* BiMgCaH (space group P4/nmm, #129): PET-OMAD-S (machine-learned potential) atomic volume 21 Å³/atom
* RhNb (space group P2/m, #10), at 6 gigapascals: r²SCAN atomic volume 15 Å³/atom [experiment: RhNb (P4/mmm) at ambient pressure: volume = 15.38 Å³/atom (diffraction)]
* CsTe (space group Pbam, #55): PET-OMAD-S (machine-learned potential) atomic volume 42 Å³/atom
* ZnHf2N (space group P6_3/mmc, #194), at 3 gigapascals: GGA-PBEsol atomic volume 15 Å³/atom
* ordered Zr0.75Ti0.25O2 (space group P-43m, #215), under biaxial strain of +1.6% in the (001) plane: rigid-ion Morse (force field) atomic volume 11 Å³/atom
* SnHfS4 (space group P2/m, #10): rVV10 atomic volume 23 Å³/atom
* ordered Hf0.25Zr0.75H2 (space group I4/mmm, #139): GGA-PBEsol atomic volume 9 Å³/atom
* YB2 (space group Cmcm): HSE12+SOC atomic volume 14 Å³/atom [experiment: YB2 (P6/mmm): volume = 12.12 Å³/atom (diffraction)]